At the r2SCAN+D3(BJ) level, Cu3CaO4 (space group No. 65) ([010] axis strained uniaxially by -0.5%) shows a largest local spin magnetic moment μ_spin of 0.572 μ_B.
According to HSE06, Cu4P2O9 (space group No. 62) has a largest local spin magnetic moment μ_spin of 0.779 μ_B.
According to rev-vdW-DF2+U, C10H24Cu2N4O8 (space group No. 2) (P = 1 GPa) (remark: not the ground state) has a largest local spin magnetic moment μ_spin of 0.608 μ_B.
At the GGA-PBEsol level, NaMnO2 (sodium manganese dioxide) (space group No. 13) ([001] axis strained uniaxially by -1.5%) shows a largest local spin magnetic moment μ_spin of 3.425 μ_B, a strain-induced change in total energy of 0.899 meV/atom and a σ (uniaxial, tension positive) of -1.678 GPa. In experiments on unstrained NaMnO2 (C2/m), the ordered moment is 2.92 μB (for Mn, neutron powder diffraction).
According to r²SCAN, WMnMg2O6 (space group No. 14) has a largest local spin magnetic moment μ_spin of 4.365 μ_B.
At the HSE06 level, FePtF6 (space group P-31c) (spins ferromagnetic) shows a largest local spin magnetic moment μ_spin of 4.199 μ_B.
According to HSE06, Gd2Si2O7 (gadolinium pyrosilicate) (space group No. 12) has a largest local spin magnetic moment μ_spin of 6.871 μ_B.
According to WC, MnK2CsO4 (space group No. 121) has a largest local spin magnetic moment μ_spin of 1.574 μ_B.